* Zn4Au2Ba3 [C2/m, No. 12]: r2SCAN Ba 5p orbital occupancy per atom 6.0, occupied Ba 5p band center relative to the Fermi level -13.99 eV, Au 5d orbital occupancy per atom 9.8, occupied Au 5d band center relative to the Fermi level -4.65 eV, Zn 3d orbital occupancy per atom 10, occupied Zn 3d band center relative to the Fermi level -7.48 eV
* MoTaSr2O6 [P21/c, No. 14]: r2SCAN+U Ta NQCC (absolute value) 119 MHz, highest zero-field quadrupole resonance frequency of the Ta nuclei 24.3 MHz, electric field gradient (EFG) V_zz at molybdenum nuclei 0.53 ×10²¹ V/m², η_Q(Mo) 0.17, Mo NQCC (absolute value) 0.283 MHz, highest zero-field quadrupole resonance frequency of the Mo nuclei 0.084 MHz
* InAg4Ca [F-43m, No. 216]: r2SCAN electric field gradient (EFG) V_zz at calcium nuclei 0.00 ×10²¹ V/m², electric field gradient (EFG) V_zz at silver nuclei -8.25 ×10²¹ V/m², η_Q(Ag) 0.00, electric field gradient (EFG) V_zz at indium nuclei 0.00 ×10²¹ V/m²
* NbZr2Sc3N6 [C2/m, No. 12]: r2SCAN Nb NQCC (absolute value) 9.46 MHz, highest zero-field quadrupole resonance frequency of the Nb nuclei 1.53 MHz
* ScAgTe2 [R3m, No. 160]: r2SCAN+rVV10 shifted to the HSE06 gap real part of the refractive index at 589 nm with the electric field perpendicular to c 4.17, n_c(589 nm) 4.16
* Pt5Co3 [P4/mmm, No. 123]: r2SCAN average QTAIM charge of Co 0.63 e, average QTAIM charge of Pt -0.38 e
* C6H8Cl3NO [P21/c, No. 14]: r2SCAN+rVV10 volume 11.9 Å³ per atom; vs lab value: volume 12.38 Å³/atom (299 K, diffraction)
* VMnCl4 [Imma, No. 74]: r2SCAN+U θ_CW -51 K
* CaSbF5 [P21/c, No. 14]: r2SCAN K/G 1.96, speed of sound (longitudinal) 3.46 km/s, v_t 1.90 km/s, average sound speed v_avg 2.12 km/s, Debye temperature (Θ_D) 259 K, lower limit of lattice thermal conductivity 0.68 W/m·K
* CdCaRb2As2 [P-4m2, No. 115]: r2SCAN+rVV10 shifted to the HSE06 gap long-wavelength index of refraction 2.67, ε_∞ 7.12, optical constant n at 589 nm 3.08, optical birefringence (λ → ∞) 0.098, Δn at 589 nm 0.083, E_onset (direct absorption, α = 1/μm) 1.41 eV
* MoZnO4 [C2/m, No. 12]: r2SCAN crystallographic density D_x 4.66 g/cm³; vs lab value: MoZnO4 (P-1): density 4.34 g/cm³
* ordered YCuGe0.5Si0.5 [P-6m2, No. 187]: r2SCAN volume 18.9 Å³ per atom
* InPdScLi [F-43m, No. 216]: r2SCAN In 5p orbital occupancy per atom 2.9, occupied In 5p band center relative to the Fermi level -1.97 eV
* Ti2IrPtCu2Al2 [P-4m2]: r2SCAN calculated energy band gap 0.00 eV
* C38H32F2N2Si2 [P-1, No. 2]: r2SCAN+rVV10 volume 9.6 Å³ per atom
* C12H18N2S4 [P21/c, No. 14]: r2SCAN+rVV10 ΔE_f -0.03 eV per atom